Compound	Space group	System	Method	Remark	Result	experiment
zinc blende AlN co-doped with 8.33% Ca and 4.17% Ta on the cation sites	-	fully relaxed, single Al₄₂Ca₄Ta₂N₄₈ SQS	LDA	not checked against measurements	a lattice parameter 4.428 angstrom	-
perovskite cell of 4 SrTiO₃ units with co-substitution of 1 Sr by La and 1 Ti by Al	-	lowest-energy configuration found, (110) film under +2% biaxial strain, space group P1, pseudocubic axes with a ≤ b	PBEsol	not checked against measurements; for one orientation of the dopants	unit cell parameter a 3.868 angstrom; lattice parameter b 3.875 angstrom; unit-cell dimension c 3.937 angstrom; volume per f.u. 58.98 Å^3; average bond angle at anions shared by neighboring octahedra 169.2 °; largest departure of a unit-cell angle from 90° 2.0 °	-
Sr-Pt-In compound SrPtIn₄	Cmcm	a < c < b	r2SCAN	-	unit-cell parameter a 4.575 angstrom; lattice parameter b 17.150 angstrom; cell length c 7.532 angstrom	-
zinc-blende GeSi	-	site disorder neglected	PBEsol	-	unit-cell parameter a 5.560 angstrom	-
GaN (wurtzite), Mg content 16.7% and Ge content 16.7% of cation sites	-	fully relaxed, single Ga₃₂Mg₈Ge₈N₄₈ SQS	LDA	not checked against measurements	a lattice parameter 3.174 angstrom; cell length c 5.150 angstrom	-
Zr-Zn compound Zr₂Zn	I4/mmm	-	RPBE	the lattice has imaginary phonons at 295 K in one or more functionals	unit-cell parameter a 3.319 angstrom; cell length c 11.472 angstrom	a = 3.3, c = 11.26 Å (MoSi2 type)
polar Pca2₁ HfO₂ containing Er on 6.25% of cation sites together with compensating O-site vacancies on 1.56% of O sites	-	(111) film, εxx = εyy = 0%, single SQS cell (Hf₃₀Er₂O₆₃)	PBEsol	not checked against measurements	a lattice parameter 5.235 angstrom; lattice constant b 5.033 angstrom; cell length c 5.076 angstrom	-
Ce-substituted Pca2₁ ZrO₂, 9.38% of cation sites	-	fully relaxed, single Zr₂₉Ce₃O₆₄ SQS	LDA	-	a lattice parameter 5.235 angstrom; lattice constant b 5.056 angstrom; cell length c 5.077 angstrom	-
Nb5Ga3	I4/mcm	-	r2SCAN	-	unit-cell parameter a 10.317 angstrom; cell length c 5.055 angstrom	a = 10.301, c = 5.06 Å (diffraction structure refinement)
scandium-doped bulk AlN in the graphite-like hexagonal phase (sheets held planar, 25% doping on a cation basis, dopants filling neighboring sheets one by one)	-	relaxed lattice, Al₃₆Sc₁₂N₄₈ simulation cell	LDA	-	a lattice parameter 3.409 angstrom; cell length c 4.144 angstrom	-
wurtzite GaN with Zn on 8.33% of the cation sites and Ti on 8.33% of the cation sites	-	(0001) film at 0% biaxial strain, one quasi-random Ga40Zn4Ti4N48 cell	r2SCAN+rVV10	not checked against measurements	a lattice parameter 3.196 angstrom; cell length c 5.174 angstrom	-
Zr-Cu-Ag compound ZrCu₄Ag	F4̄3m	-	r2SCAN	-	unit-cell parameter a 6.934 angstrom	a = 6.96 Å (polycrystal, X-ray powder diffraction)
NaCl-type GaN with 16.7% Zn and 16.7% Ti substitution on the cation sublattice	-	fully relaxed, single Ga₃₂Zn₈Ti₈N₄₈ SQS	LDA	not checked against measurements	a lattice parameter 4.205 angstrom	-
La-Au compound La₂Au	Pnma	b is the shortest and c the longest lattice vector	r2SCAN	-	unit-cell parameter a 7.477 angstrom; lattice parameter b 5.178 angstrom; cell length c 9.493 angstrom	a = 7.506 Å (single crystal, 295 K, single-crystal X-ray diffraction, on the paper's own axes)
Zr2Cd	I4/mmm	-	RPBE	-	unit-cell parameter a 3.125 angstrom; cell length c 14.211 angstrom	-
wurtzite AlN with La on 8.33% of the cation sites, with the dopants confined to every second basal plane	-	stress-free, Al44La4N48 cell	LDA	not checked against measurements	a lattice parameter 3.156 angstrom; cell length c 5.057 angstrom	-